| compound | symmetry | case | experiment | functional | remark | result |
|---|---|---|---|---|---|---|
| AlSc₂N | P6₃/mmc | - | - | MACE-MPA-0 (machine-learned potential) | - | min. optical phonon freq. at Γ (imag. as negative) 76.13 cm-1 |
| CsVOBrCl3 | P1 | -1% biaxial strain in the (100) plane | - | GGA-PBEsol | - | min. optical phonon freq. at Γ (imag. as negative) 41.85 cm-1 |
| AuPd₂Pt | P4/mmm | - | - | GGA-PBEsol | - | compression modulus 217 GPa |
| Zn₂Pt₂Rh₂MoNb | C222 | - | - | PBEsol+SOC | - | DOS near E_F (about ±0.2 eV) 0.713 states/eV per atom |
| InSnSb | P3m1 | - | - | DFT-LDA | - | DOS near E_F (about ±0.4 eV) 0.388 states/eV per atom |
| InCu₂Pd | P4/mmm | - | - | GGA-PBEsol | - | cell volume per atom 14.3 Å³ per atom |
| MgZrTeO6 | P312 | +1% biaxial strain in the (11-20) plane | - | r2SCAN meta-GGA | - | cell volume per atom 12.2 Å³ per atom |
| Al₄InP₄Sb | R3m | uniaxially strained by -3% along [112̄0] | - | PET-OMat-S (machine-learned potential) | without LO-TO splitting | ω_max(Γ) 443 cm-1 |
| I | P2/c | -2% biaxial strain in the (001) plane | - | rVV10 | - | min. optical phonon freq. at Γ (imag. as negative) 25.34 cm-1 |
| Lu₃CdN | Pm3̄m | - | - | HISS | - | theoretical E_g 0.00 eV |
| AgInTe2 | R3m | - | - | DFT-LDA | doubtful: it includes the strain energy of another functional's geometry | E − E(I4̄2d) 50.98 meV/atom |
| Li3VTe4 | P-43m | - | - | HSE06 hybrid DFT | doubtful: two programs disagree under PBEsol | unit cell dimension a 6.605 Å |
| AlGa₂InSb₄ | R3m | - | - | r2SCAN meta-GGA | - | cell volume per atom 30.5 Å³ per atom |
| Cd₃BeTe₄ | I4̄2m | - | - | GGA-PBEsol | - | second-order elastic constant C33 60.18 GPa; second-order elastic constant C44 24.37 GPa; Poisson's ratio ν_H in the Hill approximation 0.324; speed of sound (longitudinal, polycrystalline) 3.472 km/s; transverse elastic wave velocity in the polycrystal 1.773 km/s; θ_D from elastic constants 189.0 K |
| In2Ga3Al2P7 | R3m | - | - | GGA-PBEsol | - | min. optical phonon freq. at Γ (imag. as negative) 38.19 cm-1 |
| K5PS | P4/mmm | - | - | r2SCAN meta-GGA | - | enthalpy of formation -0.71 eV per atom |
| SnZn₂GeN₄ | I4̄ | uniaxially strained by +0.5% along [001] | - | GGA-PBEsol | - | cell volume per atom 12.3 Å³ per atom |
| RhIr₃Ti₄Sb₄ | P4̄3m | - | - | GGA-PBEsol | - | cell volume per atom 18.9 Å³ per atom |
| CdMg₅O₆ | Amm2 | - | - | GGA-PBEsol | - | min. optical phonon freq. at Γ (imag. as negative) 53.50 cm-1; directionally averaged lattice thermal conductivity κ_L at 300 K 12.42 W/m-K; direction-averaged lattice contribution to the thermal conductivity at 300 K with every element isotopically pure 12.67 W/m-K |
| skutterudite iridium triantimonide | - | - | thermal conductivity = 16 W/(m K) (skutterudite, approximate) | GGA-PBEsol | - | min. optical phonon freq. at Γ (imag. as negative) 80.43 cm-1; directionally averaged lattice thermal conductivity κ_L at 300 K 17.51 W/m-K; direction-averaged lattice contribution to the thermal conductivity at 300 K with every element isotopically pure 17.67 W/m-K |
| tungsten digermanide | I4/mmm | uniaxially strained by -0.5% along [110] | - | HSE06 hybrid DFT | - | min. optical phonon freq. at Γ (imag. as negative) 167.0 cm-1 |
| Al5Sb3Se3 | Pmm2 | - | - | HSE06 hybrid DFT | - | theoretical E_g 1.46 eV |
| K2NiF4-type strontium orthotitanate | - | - | volume = 13.58 Å³/atom (diffraction) | vdW-DF-cx | - | cell volume per atom 13.6 Å³ per atom |
| In₂BiLaO₆ | Imm2 | - | - | r2SCAN meta-GGA | doubtful | hole effective mass m_h* harmonically averaged over directions 3.795 mₑ |